Formula & Space group & Case & measured & Functional & Remark & Volume [Å³ per atom] \\
\hline
AuCu & P2$_{1}$3 & - & AuCu (P4/mmm): volume 14.39 Å³/atom (diffraction) & PET-MAD-S 1.6 (machine-learned potential) & - & 15.0 \\
SnGe7C4 & P3m1 & -0.5% uniaxial strain along [11-20] & - & r²SCAN & - & 15.9 \\
8H-silicon carbide & - & - & volume 10.34 Å³/atom (8-layer polytype, diffraction) & r²SCAN & - & 10.3 \\
sodium ozonide & P2$_{1}$ & under 20 GPa & NaO3 (Imm2) at ambient pressure: volume 13.33 Å³/atom (diffraction) & r²SCAN & doubtful: the cell's symmetry or starting geometry may have kept it from a lower structure & 9.1 \\
CaZn$_{2}$PI$_{3}$ & Pm & - & - & PET-OMAD-S+D3(BJ) (machine-learned potential) & - & 29.0 \\
Sc$_{2}$PBi & P6$_{3}$/mmc & under 0.5 GPa & - & MACE-MPA-0 (machine-learned potential) & - & 22.3 \\
CsRbLi$_{2}$Hg$_{2}$S$_{4}$ & Cmm2 & - & - & AM05 & - & 25.7 \\
SnNbAsO$_{6}$ & P312 & - & - & SOGGA & - & 11.7 \\
Ca$_{2}$MgNP & P4/mmm & - & - & LDA & - & 17.7 \\
TaTiC & Cm & - & - & r²SCAN & - & 13.4 \\
LaGaOSe$_{2}$ & Pbcm & - & - & HSE06 & - & 20.3 \\
cadmium cyanamide & R-3m & - & volume 13.10 Å³/atom (diffraction) & BLYP & - & 14.3 \\
Pt3S2Se4 & P3m1 & - & - & r²SCAN+rVV10 & - & 20.3 \\
HfTaV & Imma & - & - & HSE06 & - & 18.1 \\
hexagonal Sb$_{2}$Te & - & - & - & BEEF-vdW & - & 34.2 \\
SnPbSi$_{2}$CGe$_{3}$ & Cm & - & - & PBEsol & - & 21.9 \\
La2Ir2Ni & Immm & +4.5% biaxial strain in the (001) plane & - & PET-OMat-S (machine-learned potential) & - & 22.4 \\
SrCaTi$_{2}$F$_{10}$ & C2 & - & - & PBEsol & - & 15.5 \\
tantalum diarsenide & P4/nmm & - & - & r²SCAN & - & 17.7 \\
Cs$_{2}$KMoCl$_{6}$ & Fm-3m & - & - & MACE-MPA-0 (machine-learned potential) & - & 33.6 \\
Sr6SnO8 & Fm-3m & - & - & rigid-ion Morse (force field) & - & 17.6 \\
diyttrium carbide electride & R-3m & - & volume 22.71 Å³/atom (diffraction) & PBEsol & - & 22.3 \\
MnTe & F-43m & - & MnTe (P63/mmc): volume 26.62 Å³/atom (diffraction) & r²SCAN & - & 32.5 \\
IrAl2 & P-62m & - & - & r²SCAN & - & 14.4 \\
gallium nitride & P4$_{2}$/mnm & - & GaN (P63mc): volume 11.52 Å³/atom (diffraction) & PET-MAD-S 1.6 (machine-learned potential) & - & 11.9 \\
Al5P2As2Sb & Imm2 & at 4 GPa & - & r²SCAN & - & 22.0 \\
Zr3TaN & Pm-3m & - & - & r²SCAN & - & 18.2 \\
ZrMo3Ga2C2 & P3m1 & - & - & r²SCAN & - & 14.0 \\
Sb$_{8}$Te$_{5}$S$_{7}$ & Pm & - & - & rVV10 & - & 30.2 \\
V$_{4}$MoC$_{4}$ & I4/m & - & - & HSEsol+SOC & - & 9.6 \\
ZrTa$_{2}$Hf$_{3}$ & P4/mmm & - & - & HSE06 & - & 21.2 \\
CaMgAgLa & F-43m & - & - & HSE06 & - & 29.1 \\